DFT results

cubic PbTiO₃, starting from the Pm-3m structure by WC (remark: doubtful: it includes the strain energy of another functional's geometry) → energy per atom referenced to the P4mm structure 12.23 meV per atom
rhombohedral TiInO₃ (R3c) by LDA → lattice parameter along the a axis 5.417 Å, cell length c 13.00 Å, crystallographic density Dx 6.355 g/cm3, mean nearest-neighbour distance 1.996 Å
B2 AlPd by PET-MAD-S 1.6 (machine-learned potential) → isotropic aggregate VP 5.339 km/s, polycrystalline shear wave velocity 2.660 km/s, Debye temperature from elastic constants 366.9 K
trigonal ordered In₀.₅Al₀.₅N (P3m1), under biaxial strain of +1% in the (0001) plane by PBE+D3 → strain energy 2.270 meV per atom, average in-plane normal stress (+ tensile, − compressive) 2.992 GPa
rhombohedral YAlO₃ (R3̄c) by r²SCAN (remark: without LO-TO splitting) → top zone-centre optical mode 780 cm-1
monoclinic ordered In₀.₅Ga₀.₅AlO₃ (Cm), under biaxial strain of -1.5% in the (010) plane by PBEsol → first-shell Ga bond distance (max.) 1.856 Å, strain component in the direction normal to (010) 0.949 %
monoclinic ordered GeS₀.₅Se₀.₅ (P2₁/c) by LDA → me* 0.20 mₑ
HfZrN2 (P4/mmm), +3% biaxial strain in the (100) plane by PET-OMAD-S (machine-learned potential) → mean atomic volume 12.0 Å^3/atom
GaAl2PAs2 (I-4m2), +3% biaxial strain in the (001) plane by PBE → lowest optical phonon frequency at Γ (imaginary shown as negative) 84.69 cm-1
SrAg2Si2 (I4/mmm) by PBEsol → lowest optical phonon frequency at Γ (imaginary shown as negative) 91.25 cm-1
trigonal ordered Ge₀.₂₅Si₀.₇₅ (P3m1), at 1 GPa by Tersoff (force field) → mean atomic volume 20.4 Å^3/atom
trigonal ordered Hg₀.₅Zn₀.₅S (P3m1), [112̄0] axis strained uniaxially by -2% by PBE → mean atomic volume 23.3 Å^3/atom
monoclinic SnWO₅ (Pm), [001] axis strained uniaxially by -1.2% by PBEsol → me* 0.52 mₑ
WTiO4 (Cmmm) by r²SCAN → total density of states (TDOS) at EF 0.609 states/eV per atom
Ge3Sn (P-6m2) by PBEsol → mean atomic volume 25.7 Å^3/atom
monoclinic LiCaHSnO₄ (P2₁) by rSCAN → me* 0.47 mₑ
tetragonal Ga₄Sn₃Pb (I4̄2m), at 0.5 GPa by PBEsol → lattice parameter along the a axis 7.738 Å, cell length c 6.143 Å, crystallographic density Dx 7.605 g/cm3, mean nearest-neighbour distance 2.820 Å, shortest bond length from Sn to its first coordination sphere 2.795 Å, first-shell Sn bond distance (max.) 3.071 Å
NaAs (P212121), at 1 GPa by PBEsol → orientationally averaged effective hole mass (harmonic average) 0.577 mₑ
hexagonal TaAsBr (P6̄m2) by PBE+D3(BJ) → E_f -0.29 eV/atom
InS, freestanding sheet, uniaxial strain of +1.6% in the sheet plane, transverse to the shortest primitive vector by PBEsol → electron affinity χ 4.55 eV
cubic SrPbCrNbO₆ (F4̄3m), under biaxial strain of -0.75% in the (001) plane by PBE → maximum local spin moment 2.263 μB, strain energy 1.554 meV per atom, average in-plane normal stress (+ tensile, − compressive) -2.565 GPa
potarite (PdHg) (P4/mmm) by PBE → lattice parameter along the a axis 3.083 Å, cell length c 3.813 Å, crystallographic density Dx 14.06 g/cm3, mean nearest-neighbour distance 2.896 Å [experiment: a = 3.03, c = 3.692 Å (diffraction), density 15.09 g/cm³ (potarite, tetragonal, from X-ray cell)]
tetragonal Cd₆ZnS₇ (I4̄m2), under biaxial strain of -1% in the (110) plane by LDA → calculated Eg (direct) 1.024 eV
hexagonal ZrN (P6₃/mmc), under uniaxial strain of +1% in the [0001] direction, other dimensions fixed by r²SCAN → D(E) averaged from about 0.2 eV below to about 0.2 eV above EF 0.276 states/eV per atom, strain energy 2.064 meV per atom, applied uniaxial stress (σ > 0 for tension) 5.432 GPa